Relaxed structures from a DFT study of As on Nb's site in LiNbO3 (R3c)

They can include metastable forms and reference structures, such as a clean host or a free molecule. Learned potentials proposed many of the starting structures, and made any amorphous part.

A periodic cell (AsLi16Nb15O48, charge +3, atomic moments summing to 0.9 μB), relaxed in r2SCAN with forces of up to 0.72 eV/Å left:
80
Lattice="-5.1376 -8.8986 0 -10.2753 0 0 -5.1376 -2.9662 -9.2559" pbc="T T T"
Li -7.741 -7.405 -9.2
Li -12.824 -7.319 -9.212
Li -10.162 -3.091 -9.224
Nb -17.634 -10.328 -8.741
Nb -12.881 -10.3 -8.565
Nb -10.274 -5.968 -8.544
Nb -15.471 -5.894 -8.519
O -14.5 -10.557 -7.652
O -17.241 -8.83 -7.667
O -11.966 -6.133 -7.669
O -6.86 -6.119 -7.673
O -9.644 -4.407 -7.651
O -11.818 -2.853 -7.686
O -12.181 -8.84 -7.624
O -9.293 -7.321 -7.648
O -14.443 -7.213 -7.623
O -6.784 -2.909 -7.596
O -14.954 -4.243 -7.512
O -9.129 -10.585 -7.41
Li -12.85 -4.454 -7.06
Li -15.382 -8.869 -6.852
Li -7.878 -4.559 -6.949
Li -10.342 -8.844 -6.823
As -5.611 -3.09 -6.345
O -14.018 -2.463 -6.307
Nb -12.866 -7.36 -6.216
Nb -7.706 -7.44 -6.219
Nb -10.303 -2.967 -6.214
O -11.04 -10.518 -5.484
O -16.086 -10.311 -5.352
O -8.74 -8.792 -5.363
O -8.368 -5.879 -5.351
O -13.519 -5.755 -5.355
O -13.854 -8.728 -5.35
O -16.321 -7.59 -5.329
O -11.197 -7.638 -5.336
O -11.373 -4.284 -5.327
O -6.075 -4.343 -5.308
O -8.621 -3.188 -5.34
Li -10.229 -5.963 -4.752
Li -12.869 -10.38 -4.63
Li -7.634 -10.268 -4.55
Li -15.382 -5.93 -4.598
Nb -15.403 -8.891 -3.902
Nb -10.249 -8.905 -3.911
Nb -7.688 -4.456 -3.91
Nb -12.761 -4.611 -3.797
O -11.941 -9.135 -3.071
O -12.206 -2.931 -3.112
O -4.137 -1.411 -3.076
O -6.811 -9.106 -3.042
O -9.57 -7.401 -3.022
O -14.731 -7.342 -3.021
O -6.717 -5.808 -3.007
O -9.424 -4.632 -3.05
O -4.22 -4.636 -3.034
O -7.063 -2.946 -2.99
O -9.273 -1.339 -3.01
O -11.854 -5.94 -2.907
Li -12.887 -7.54 -2.398
Li -7.657 -7.472 -2.346
Li -5.141 -2.997 -2.317
Li -10.303 -2.877 -2.338
Nb -5.127 -5.952 -1.569
Nb -10.151 -5.83 -1.646
Nb -7.689 -1.479 -1.582
Nb -2.601 -1.504 -1.617
O -11.176 -1.721 -0.755
O -13.48 -8.805 -0.683
O -8.337 -8.85 -0.71
O -11.062 -7.36 -0.736
O -8.531 -6.069 -0.697
O -10.939 -4.434 -0.665
O -5.821 -4.408 -0.721
O -3.568 -2.862 -0.716
O -6.021 -1.683 -0.722
O -6.084 -7.312 -0.65
O -13.734 -6.156 -0.627
O -8.72 -2.771 -0.631
Li -10.263 -0.061 -0.176
